At the DD-r²SCANH with spin-orbit coupling level, RbNaCu6S4 (P-3m1) shows an excess of the least direct gap over the band gap by DD-r2SCANH of 0.00 eV.
At the r²SCAN+U level, perovskite gadolinium manganite shows a net moment of 0.60 μB/atom.
At the DFT (PBE) level, RbMnF4 (#123) shows a volume of 16.7 Å³/atom. When RbMnF4 (P21/c) is measured, the volume is 15.33 Å³/atom (293 K, diffraction).
According to DFT (r2SCAN), NiPd3Zn (I4mm) (remark: the magnetic order is undecided) has a net moment of 0.27 μB/atom.